Calculated properties

β-ZrNI, -1.5% biaxial strain in the (0001) plane | HSE | calculated energy gap: 1.38 eV
TaWS3Se, nanosheet, -2% uniaxial strain in its plane, at right angles to a shortest lattice vector | RPBE | calculated energy gap: 0.00 eV
TiWCo4 [No. 216], -2% uniaxial strain along [110] | GGA-PBE | calculated energy gap: 0.00 eV
TiO2 [No. 62] | GGA-PBE | calculated energy gap: 2.93 eV [observed: TiO2 (phase not stated): band gap 3.2 eV (bulk)]
WMoP2I2 [No. 26], at 1 GPa | r²SCAN+rVV10 | calculated energy gap: 0.00 eV
HfSnO4 [Cmmm], -0.5% uniaxial strain along [001] | revTPSS | calculated energy gap: 2.28 eV
Ge5SiN8 [I-4], -2.4% biaxial strain in the (001) plane | PBE0@PBE | calculated energy gap: 4.72 eV
CdPb3O4 [No. 99] | HSE06@PBE | calculated energy gap: 2.39 eV
Ca2TiSnO6 [No. 225] | vdW-DF-C09 | calculated energy gap: 3.24 eV
SnGe [No. 69], +0.75% shear strain between [010] and [100] | GGA-PBE | calculated energy gap: 0.00 eV
TaSiC2 [No. 156], -1.2% uniaxial strain along [0001] | GGA-PBE | calculated energy gap: 0.00 eV
W2S3Se, sheet | GGA-PBEsol | calculated energy gap: 1.84 eV
clinopyroxene MgGeO3 [No. 15], at 4.5 GPa | PBEsol+D3(BJ) | calculated energy gap: 2.55 eV [observed: MgGeO3 (Pbca) at ambient pressure: optical gap 5.68 eV (polycrystal, 295 K, diffuse reflectance)]
Tl3SbS3 [No. 160], +0.75% uniaxial strain along [11-20] | HSE06@PBE | calculated energy gap: 1.75 eV [observed: unstrained Tl3SbS3 (R3m): band gap 1.48 eV (direct)]
AgTaO3 [Pm-3m], on the lattice of KTaO3 | HSE06@PBE | calculated energy gap: 3.27 eV
Ba3SrNb2O9 [No. 164], +4.5% shear strain between [1-100] and [11-20] | HSE06@PBE | calculated energy gap: 4.79 eV
InGaSe2 [No. 164], +1.2% biaxial strain in the (0001) plane | LDA (remark: doubtful: the gap is so narrow that the bands may be crossed or inverted) | calculated energy gap: 0.13 eV
Rb2N2O3S3 [Pm] | SCAN | calculated energy gap: 1.36 eV
cassiterite (SnO2), +0.75% biaxial strain in the (110) plane | HSE | calculated energy gap: 2.28 eV [observed: SnO2 (P42/mnm): band gap 3.6 eV (n-type)]
Cd2Hg2STe3 [No. 6], +1.2% biaxial strain in the (100) plane | PW91 | calculated energy gap: 0.00 eV
In2Ga3AlAs6 [P3m1], +1% biaxial strain in the (0001) plane | PBE0 | calculated energy gap: 1.43 eV
AuCdPb8 [No. 21], on the lattice of AuCdIn8 | GGA-PBEsol | calculated energy gap: 0.00 eV
Pb2HgGa2O6 [No. 166] | PBE+D3 | calculated energy gap: 1.40 eV
Hg8S7Se [No. 156] | LDA | calculated energy gap: 0.00 eV